Calculated properties

Cu₂GaAlTe₂S₂ (C2) was studied in r²SCAN, where its volume equals 22.7 Å³/atom. Hf₃O (R3̄c) was studied in GGA-PBEsol, where its volume equals 16.8 Å³/atom. In the lab, Li3TaO4 (C2/c) shows a volume of 9.43 Å³/atom (293 K, diffraction). Within HSE, Li₃TaO₄ (P2/c) is found to have a volume of 9.3 Å³/atom. Within r²SCAN, TlBiTe₂ (R3̄m) is found to have a volume of 35.7 Å³/atom. Experiment gives ThPd (Pnma) a volume of 24.25 Å³/atom (diffraction). ThPd (Pnma) was studied in r²SCAN, where its volume equals 24.4 Å³/atom. ThRh₃C (Pm3̄m) was studied in r²SCAN, where its volume equals 15.3 Å³/atom. Within r²SCAN+U, GaSbO₄ (Cmmm) is found to have a volume of 10.8 Å³/atom. Within r²SCAN, Fe5Ga2Si (P4/mmm) is found to have a volume of 12.1 Å³/atom. Within r²SCAN+rVV10, YIrGe (Pnma) is found to have a volume of 18.5 Å³/atom. Within r²SCAN, Ti₂MoCu (Fm3̄m) is found to have a volume of 14.9 Å³/atom. Al₂SiTe (I4̄2d) was studied in r²SCANh, where its volume equals 26.3 Å³/atom. Within r²SCAN, Mg6Ir (Cmcm) is found to have a volume of 20.1 Å³/atom.